When triclinic strontium pyrophosphate [P-1] is calculated with DFT-HSE06, the static relative permittivity is 8.6. When Sr2P2O7 (α, Pnma) is measured, the static permittivity is 7.1 (ceramic, at microwave frequency).

When Ca2Bi2Se5 [P-3m1] is calculated with DFT-HSE06, the average volume per atom is 29.2 Å^3/atom.

When orthorhombic C2N2S [Cmce] is calculated with the study of doping limits (r2SCAN+rVV10, against HSE06's band edges), the n-type doping limit (E_CBM − EF) is 1.84 eV and the p-type Fermi-level pinning energy above the valence-band maximum is 1.71 eV.

We ran DFT-HSE06 on hexagonal BaSn3O4 [P-62c] and found that its calculated min. direct gap is 2.56 eV and its calculated E_gap with SO coupling is 2.56 eV.

We ran a calculation of effective masses (r2SCAN on HSE06's structure, without spin-orbit coupling) on monoclinic strontium dialuminate [C2/c] and found that its energy separation between the CBM and the opposite-spin conduction band edge is 0.00 eV, its energy separation to the next conduction band at the CBM is 2.67 eV, its smallest energy separation to the next band among states near the valence band maximum is 0.68 eV, its lowest hole effective mass in any crystal direction is 0.69 mₑ, its magnitude of the exchange splitting of the valence band edge is 0.00 eV and its separation ΔE between the top valence band and the next lower band at the hole band edge is 0.75 eV.

When rhombohedral Pb3Bi2Te2S4 [R-3m] is calculated with r2SCAN+rVV10, the density ρ is 7.46 g/cm3 and the cohesive energy per atom is 3.40 eV per atom.

When rhombohedral Mg3Cd2Te5 [R3m] is calculated with DFT-HSE06, the calculated min. direct gap is 2.23 eV.

When CuFe2V3O12 [P-1] is calculated with r2SCAN+U, the ΔHf is -1.90 eV per atom.

When trigonal Zr6ON2 [P-31m] is calculated with DFT-r2SCAN, the average volume per atom is 16.0 Å^3/atom.

When the (31-1) surface of Hf2Ti2N3 [C2/m] is calculated with RPBE, the DFT (RPBE) adsorption energy for H* is -0.61 eV, the OH adsorption energy (RPBE) is -1.473 eV and the energy of adsorption of H minus that of OH using the Hammer–Hansen–Nørskov revised PBE (RPBE) functional is 0.87 eV.

We ran r2SCANh on BaCuTe2 [P21/c] and found that its average volume per atom is 30.5 Å^3/atom.

We ran r2SCAN+rVV10 on orthorhombic CrSeCl [Pmmn] and found that its average volume per atom is 21.4 Å^3/atom.

When orthorhombic MoCr2C (130) [Cmcm] (non-spin-polarized) is calculated with DFT-r2SCAN, the workfunction is 4.73 eV.

When In3GaP4 [I-42m] is calculated with an optimally tuned hybrid with spin-orbit coupling, the calculated energy band gap is 1.58 eV. As measured, In0.75Ga0.25P (P63mc) has a band gap of 1.6 eV (nanostructure, 10 K, photoluminescence assigned to band-to-band emission).

We ran HSE06, as a correction to r2SCAN+U+rVV10 on double perovskite La2NiTiO6 (010) and found that its ionization potential from the HSE06 hybrid functional is 6.77 eV and its HSE06 electron affinity of the most stable surface is 2.24 eV.

When orthorhombic titanium nitride fluoride [Pmmn] is calculated with DFT-HSE06, the calculated min. direct gap is 1.74 eV.